Computed values

Q: What does DFT (PBEsol) give for LiEuH3 [Pm-3m]?
A: The energy to lift an f electron into the empty bands, in the Hubbard-I limit is 1.5 eV.

Q: What does r2SCAN+rVV10 give for ZnCo2F6 [Immm, #71]?
A: The net moment is 0.00 μB/atom.

Task: estimate the r2SCAN meta-GGA result for RbRuO3 [R-3, #148].
Answer: density 4.96 g/cm³, energy above competing phases 32 meV/atom and cohesive energy 4.47 eV/atom

Q: What does r2SCAN meta-GGA give for PrMg3Te4 [P3m1, #156]?
A: The energy of formation is -1.17 eV/atom.

Experimentally, Zn2VN3 (alloy, P63mc) has a band gap of 2.15 eV (film, optical transmittance edge).
Task: estimate the HSE06 hybrid DFT result for Zn2VN3 [Cmc21, #36].
Answer: calculated least direct gap 2.52 eV

Task: estimate the HSE06 hybrid DFT result for PbIBr [Pnma, #62].
Answer: calculated least direct gap 3.41 eV

Task: estimate the r2SCAN+rVV10 result for RbNa2AuSi4 [I4/mcm].
Answer: net moment 0.00 μB/atom

Q: What does r2SCAN meta-GGA give for VFeB2 [Pmma, #51]?
A: The calculated band gap is 0.00 eV.

Q: What does r2SCAN+D4 give for HClO [I-4]?
A: The calculated least direct gap is 3.07 eV.

Task: estimate the DFT (PBE) result for SiOI2 [P21, #4].
Answer: density 2.87 g/cm³, energy above competing phases 43 meV/atom and cohesive energy 3.82 eV/atom

Q: What does PBEsol+DMFT at 600 K, paramagnetic give for YCrI [P-3m1, #164] (double counting: following, kelvin: 600)?
A: The paramagnet's gap by DMFT is 0.0 eV, the mass enhancement by DMFT is 2.3, the electronic heat capacity coefficient γ by DMFT, per formula unit is 10.2 mJ/(mol K²), the paramagnet's largest lasting local moment along one axis by DMFT is 1.4 μB and the largest instantaneous local moment along one axis by DMFT is 2.54 μB.

Task: estimate the r2SCAN meta-GGA result for BeAl2S4 [P-42m].
Answer: density 2.39 g/cm³, energy above competing phases 17 meV/atom and cohesive energy 4.49 eV/atom